Calculated properties

Within DFT (PBEsol), RbNaPb2Bi2 in P3m1 is found to have a volume of 37.2 A^3/atom.
Pd$_2$PtCd$_2$S$_8$ in C2/m, No. 12 was studied in DFT (r2SCAN), where its volume equals 20.5 A^3/atom.
Within MACE-MPA-0 (machine-learned potential), CdTiSi$_2$O$_7$ in C2, No. 5 is found to have a volume of 11.8 A^3/atom.
Pb4Sn2S3Se3 in Cm (-1% biaxial strain in the (100) plane) was studied in DFT (PBEsol), where its volume equals 26.2 A^3/atom.
Mg$_2$Hf$_2$SbAs in Cmcm, No. 63 ((001) plane strained biaxially by -0.5%) was studied in PET-OMat-S (machine-learned potential), where its volume equals 21.7 A^3/atom.
Within HSEsol+SOC, Pb$_3$MgO in Pm$\bar{3}$m, No. 221 is found to have a volume of 24.0 A^3/atom.
trirutile zinc tantalate was studied in DFT (PBEsol), where its volume equals 11.5 A^3/atom. In experiments on ZnTa2O6 (Pbcn), the volume is 11.32 Å³/atom (diffraction).
MnAl6 in Cmcm was studied in r2SCAN+rVV10, where its volume equals 14.9 A^3/atom.
Within rev-vdW-DF2, Hf3VS2Se6 in P3m1 is found to have a volume of 22.9 A^3/atom.
Within DFT (r2SCAN), Ir$_{21}$B$_6$Sn$_2$ in Fm$\bar{3}$m, No. 225 (pressurized to 5 GPa) is found to have a volume of 12.9 A^3/atom.
Y$_3$Sc$_3$AsTe$_5$ in Cm, No. 8 was studied in PET-MAD-S 1.6 (machine-learned potential), where its volume equals 26.8 A^3/atom.
AuCuBi2O2Se2 in P-4m2 was studied in DFT (r2SCAN), where its volume equals 18.3 A^3/atom.
Within hybrid DFT (HSE06), CdH$_{12}$TeO$_9$ in R3, No. 146 (pressurized to 3 GPa) is found to have a volume of 9.0 A^3/atom.
Cu$_4$CdHgCl$_8$ in Amm2, No. 38 was studied in DFT (PBEsol), where its volume equals 23.0 A^3/atom.
Within hybrid DFT (HSE06), ZrMnIrGe in F$\bar{4}$3m, No. 216 is found to have a volume of 14.8 A^3/atom.
Cs$_2$CrF$_2$I$_4$ in I4/mmm, No. 139 was studied in DFT (r2SCAN), where its volume equals 38.1 A^3/atom.
Within DFT (PBEsol), CuFe$_4$AlTe$_8$ in P$\bar{4}$2m, No. 111 (remark: not the ground state) is found to have a volume of 25.9 A^3/atom.
Within DFT (r2SCAN), WTiSi$_2$ in Pmn2$_1$, No. 31 ((010) plane strained biaxially by -3.6%) is found to have a volume of 13.9 A^3/atom.
Within PET-MAD-S 1.6 (machine-learned potential), CsSnI$_2$Br in Pmmm, No. 47 is found to have a volume of 43.8 A^3/atom.
Fe$_5$Co$_2$Pt in R3m, No. 160 ((0001) plane strained biaxially by +4.5%) was studied in DFT (r2SCAN), where its volume equals 13.0 A^3/atom.
niobium monosulfide in P$\bar{6}$m2, No. 187 ((0001) plane strained biaxially by +2.25%) was studied in optB88-vdW, where its volume equals 16.4 A^3/atom. Measurements on unstrained NbS (P-6m2) find a volume of 15.55 Å³/atom (diffraction).
Within r2SCAN+rVV10, V$_2$MoS$_6$ in P$\bar{6}$m2, No. 187 is found to have a volume of 18.3 A^3/atom.
Ti$_2$Hf$_2$O$_7$ in C2/m, No. 12 was studied in MACE-MPA-0 (machine-learned potential), where its volume equals 14.0 A^3/atom.
Co$_2$Ni$_2$GeSi in P4mm, No. 99 was studied in DFT (PBEsol), where its volume equals 11.3 A^3/atom.